We ran CHGNet 0.3.0 (machine-learned potential) on alpha-PbO2-type stannic oxide and found that its volume is 12.4 Å3/atom. In experiments on SnO2 (P42/mnm), the volume is 11.91 Å³/atom (diffraction).
We ran PET-OMat-S+D3(BJ) (machine-learned potential) on SnBiSe3 (tin bismuth selenide) (space group R-3) and found that its volume is 28.6 Å3/atom.
When CoOTe (space group P4/nmm) is calculated with DFT (PBEsol) (remark: doubtful: the run may have ended in a false, metastable or unconverged electronic or spin state), the volume is 17.0 Å3/atom.
When S2Se2TeTi (space group P-1) is calculated with DFT (LDA), the volume is 22.2 Å3/atom.
When FO3SeY (space group P2_1/m) (-1.5% uniaxial strain along [100]) is calculated with DFT (PBEsol), the volume is 16.4 Å3/atom.
We ran optPBE-vdW on TiTa2Mo3 (space group P4/mmm) and found that its volume is 16.6 Å3/atom.
When Mo2SnP (molybdenum tin phosphide) (space group Pmn2_1) is calculated with PET-MAD-S 1.6 (machine-learned potential), the volume is 17.1 Å3/atom.
When ZnNiO2 (zinc nickel oxide) (space group Pmmm) is calculated with N12, the volume is 9.1 Å3/atom.